Computed values

crystal & space group & system & method & average volume per atom [Å³/atom] & experiment \\
\hline
BaSO4 (barium sulfate) & F-43m & - & GGA-PBEsol & 15.9 & BaSO4 (Pnma): volume = 14.46 Å³/atom (diffraction) \\
MnO2 & P42nm & -0.5% uniaxial strain along [110] & r²SCAN & 9.1 & unstrained MnO2 (P42/mnm): volume = 9.26 Å³/atom (diffraction) \\
Au4P4PbSn & Amm2 & -2.25% biaxial strain in the (001) plane & r²SCAN & 20.2 & - \\
MgO5Zn4 & Cm & - & MACE-MPA-0 (machine-learned potential) & 12.4 & - \\
Fe2Si3 & P-4c2 & +1.5% uniaxial strain along [100] & GGA-PBEsol & 11.7 & - \\
FeLiO4Si & Pnma & - & PBE+U & 10.2 & - \\
Al3NPAs & P3m1 & +1.2% uniaxial strain along [0001] & r2SCAN+D4 & 17.5 & - \\
O4TaV & R-3m & - & GGA-PBE & 10.0 & - \\